Task: estimate the PBE result for KInTe2 in I4/mcm ((110)-plane biaxial strain: +3%).
Answer: volume 37.9 Å³ per atom
When unstrained KInTe2 (I4/mcm) is measured, the volume is 33.78 Å³/atom (296 K, diffraction).

Q: What does PBE+D3(BJ) give for WSTe in R3m (+1% biaxial strain in the (0001) plane, other dimensions held)?
A: The lowest optical phonon at the zone centre (negative if imaginary) is 152.2 cm⁻¹, the mean electronic relative permittivity is 14.88 and the long-wavelength refractive index (mean over directions) is 3.857.

Q: What does WC give for ZB GaAs (uniaxial strain ∥ [001]: -3%)?
A: The volume is 22.9 Å³ per atom.
Experiment gives unstrained GaAs (F-43m) a volume of 22.59 Å³/atom (diffraction).

Q: What does SevenNet-l3i5 (machine-learned potential) give for LiAlCo4Se8 in F-43m?
A: The formation energy is -0.44 eV per atom.

Q: What does PBEsol give for InGaAsSb in Pmm2 ((001)-plane biaxial strain: +1.5%)?
A: The mean in-plane stress, positive in tension is 1.065 GPa.

Q: What does PBE give for a 2D form of SnGeBi4Te8 (strained +2.4% along both in-plane axes)?
A: The mean electron effective mass is 0.10 electron masses.

Task: estimate the PBE result for CoNiSi2 in P21 (uniaxial strain ∥ [001]: +2%).
Answer: lattice constant a 4.430 Å, lattice constant b 4.438 Å, lattice constant c 4.557 Å, density 6.443 g/cm³, mean distance to the nearest neighbour 2.342 Å and shortest distance from Ni to its first shell of neighbours 2.359 Å

Q: What does MACE-MPA-0 (machine-learned potential) give for VMnP in P4/nmm ((110)-plane biaxial strain: +2%)?
A: The energy relative to the unstrained cell is 12.49 meV/atom and the mean in-plane stress, positive in tension is 8.095 GPa.

Task: estimate the r²SCAN+rVV10 result for Sc3InN4 in Pmmm.
Answer: shear modulus (Hill average) 144.9 GPa, Young's modulus (Hill average) 353.3 GPa, Poisson's ratio (Hill average) 0.219, longitudinal speed of sound in a polycrystal 8.593 km/s and transverse speed of sound in a polycrystal 5.152 km/s

Task: estimate the PBE+D3(BJ) result for CaNS3 in R-3.
Answer: density 2.643 g/cm³, mean distance to the nearest neighbour 1.926 Å, lattice constant a 5.985 Å, lattice constant c 18.26 Å and mean distance from the S site to its first shell of neighbours 1.717 Å

Task: estimate the HSE06@PBE result for BaCaHf2O6 in P4/mmm.
Answer: calculated band gap 5.39 eV

Task: estimate the PBE result for RbPbBr3 in Pm-3m (at 2 GPa).
Answer: volume 39.5 Å³ per atom